HSE06 gives HfPdMn (I4mm) a mean atomic volume of 18 Å³ per atom.
MACE-MPA-0 (machine-learned potential) predicts that CuIn$_2$BiSe$_2$ (I-4m2) has a mean atomic volume of 30 Å³ per atom.
PBEsol predicts that Nb2Al3 (Cmcm) has a mean atomic volume of 16 Å³ per atom.
r2SCAN predicts that Ag$_2$SnSbSe$_4$ (P2/m) (-2.4% biaxial strain in the (001) plane) has a mean atomic volume of 23 Å³ per atom.
Measurements on unstrained Mo (Im-3m) find a volume of 15.57 Å³/atom (diffraction). AM05 predicts that Mo (Im-3m) (-2.4% uniaxial strain along [001]) has a mean atomic volume of 15 Å³ per atom.
PET-OMat-S (machine-learned potential) predicts that FeCuBi$_2$O$_6$ (R3) (remark: not the ground state) has a mean atomic volume of 12 Å³ per atom.
PBEsol predicts that La$_2$Ni$_2$Au (Cmmm) (-0.8% biaxial strain in the (001) plane) has a mean atomic volume of 20 Å³ per atom.
r2SCAN predicts that Rb4ZnCdSiSn (Cm) has a mean atomic volume of 38 Å³ per atom.
Stillinger-Weber (force field) gives ordered Hg$_{0.2}$Cd$_{0.8}$S$_{0.2}$Se$_{0.8}$ (R3m) a mean atomic volume of 27 Å³ per atom.
vdW-DF3-opt1 predicts that LiIrSn$_2$O$_6$ (R3) has a mean atomic volume of 11 Å³ per atom.
LDA gives Ag$_3$LaAs$_2$ (P-3m1) a mean atomic volume of 20 Å³ per atom.
In the lab, unstrained C4H5IN2O (P-1) shows a volume of 12.42 Å³/atom (296 K, diffraction). r²SCAN+D3(BJ) predicts that C4H5IN2O (P-1) (-3% biaxial strain in the (010) plane) has a mean atomic volume of 11 Å³ per atom.